crystal	space group	system	method	remark	result	measured
NaCl-type TlBr	-	on the lattice of TlI	r²SCAN	-	average electronic part of the relative permittivity 3.834; long-wavelength refractive index n∞ averaged over polarisation directions 1.958; extraordinary minus ordinary refractive index 0.000	unstrained TlBr (Pm-3m): electronic permittivity = 5.34 (290 K); unstrained TlBr (cubic, Pm-3m): refractive index = 2.418 (at 589 nm)
ReWV2Zr2	C2/m, #12	-	r²SCAN	doubtful: it includes the strain energy of another functional's geometry	formation energy -0.3 eV per atom	-
WTiN2	P-6m2, #187	-	rev-vdW-DF2	-	calculated bandgap energy 0.0 eV	-
Si2GeO6	C222, #21	+1.6% uniaxial strain along [100]	HSE06@PBE	-	calculated bandgap energy 6.5 eV	-
Sn2ZnMgO6	Pm, #6	+1.5% uniaxial strain along [010], other dimensions held	vdW-DF	doubtful	hole conductivity effective mass (directional harmonic mean) 0.930 m_e	-
Li4GeCO6	C2, #5	at 8 GPa	GGA-PBEsol	-	hole conductivity effective mass (directional harmonic mean) 1.715 m_e	-
alpha-MgCl2	R-3m	at 2 GPa	GW (G0W0 from PBE)	-	calculated minimum direct band gap 8.132 eV	MgCl2 (R-3m) at ambient pressure: band gap = 9.2 eV
Al2GaN3	P3m1, #156	+2% uniaxial strain along [0001]	HSE06@PBE	-	calculated bandgap energy 4.1 eV	Al2GaN3 (alloy, P63mc): band gap = 4.87 eV (film, optical transmittance and reflectance)
Nb3Hf2C2N3	C2/m, #12	+4.5% shear strain between [010] and [100]	GGA-PBEsol	-	mean density of states in a window of roughly ±0.2 eV centred on EF 0.362 states/eV per atom; energy relative to the unstrained structure 16.99 meV/atom; shear component of the stress tensor 10.81 GPa	-
Zn2SeTe	P3m1, #156	-	PBE0	-	calculated bandgap energy 1.8 eV	ZnSe0.5Te0.5 (alloy, F-43m): band gap = 2.3 eV
Mn2CuAl	Pmmm	+2.25% shear strain between [010] and [100]	MACE-MPA-0 (machine-learned potential)	-	energy relative to the unstrained structure 2.375 meV/atom; shear component of the stress tensor 2.594 GPa	-
Ni6FeMn	Cmmm, #65	+1.5% biaxial strain in the (001) plane	MEAM (force field)	-	average volume per atom 11 Å³/atom	-